Cs1 In1 Te3 (space group P2₁/c, no. 14), compare: mixture
functional: RPBE
bandgap computed using the RPBE functional: 1.41 eV

Be5 Pt1 (space group F-43m, no. 216), compare: elements
functional: RPBE
bandgap computed using the RPBE functional: 0.00 eV

Ge1 Re1 Ta1 (space group Ima2, no. 46), compare: mixture
functional: RPBE
bandgap computed using the RPBE functional: 0.00 eV

PdAuSn8 (space group C222), compare: mixture
functional: RPBE
bandgap computed using the RPBE functional: 0.00 eV

K1 Ni2 S3 (space group R-3m, no. 166), compare: mixture
functional: RPBE
bandgap computed using the RPBE functional: 0.59 eV

UVB4 (space group Cmmm), compare: structure
functional: RPBE
bandgap computed using the RPBE functional: 0.00 eV

Cs1 Mn1 Te2 (space group I-4m2, no. 119), compare: mixture
functional: RPBE
bandgap computed using the RPBE functional: 0.00 eV

Br3 Cu2 Rb1 (space group Cmcm, no. 63), compare: mixture
functional: RPBE
bandgap computed using the RPBE functional: 1.68 eV

La2MgSb4 (space group P-4m2), compare: elements
functional: RPBE
bandgap computed using the RPBE functional: 0.00 eV

C2 Pd1 Rb2 (space group P-3m1, no. 164), compare: mixture
functional: RPBE
bandgap computed using the RPBE functional: 1.56 eV
experiment: optical gap = 2.77 eV (at the absorption edge's inflection point, at an unstated temperature, by diffuse reflectance, on a powder)

Sb3 Zr5 (space group P6₃/mcm, no. 193), compare: elements
functional: RPBE
bandgap computed using the RPBE functional: 0.00 eV
experiment: band gap = 0 eV (metallic, no gap)

KNi2P2 (space group I4/mmm), compare: structure
functional: RPBE
bandgap computed using the RPBE functional: 0.00 eV